Simulation summary

DFT-HSE06 run on rubidium potassium barium antimonide RbKBa2Sb2 (space group P-6m2, no. 187), in the unit cell of CsKBa2Sb2 finished: theoretical band gap = 0.9 eV
HSE06+D3 run on C14H14Br2N2OZn (space group P-1, no. 2) finished: theoretical band gap = 2.9 eV
evGW0@r2SCAN run on wolframite WNiO4, moments aligned ↑↑↓↓ finished: theoretical band gap = 3.7 eV; vs measured: WNiO4 (monoclinic wolframite, P2/c): band gap 3.0 eV (powder, 300 K, optical absorption)
PBEsol+U+SOC run on yttrium uranium oxide YUO4 (space group P4/mmm, no. 123), (001) biaxial strain, ε = +0.8% (remark: doubtful) finished: theoretical band gap = 0.0 eV
DFT-PBEsol run on HfTiFe3Sb2 (space group Cm), Cm order finished: theoretical band gap = 0.6 eV
DD-RSH-CAM run on B2 MgO finished: theoretical band gap = 5.7 eV; vs measured: MgO (Fm-3m): band gap 7.77 eV (reflectance)
HSE03 run on strontium molybdenum sulfide SrMoS3 (space group Pm-3m, no. 221), pressure: 6 GPa finished: theoretical band gap = 0.0 eV
BEEF-vdW run on AlGaPAs (space group P3m1, no. 156), (0001) biaxial strain, ε = -1.5% finished: theoretical band gap = 1.2 eV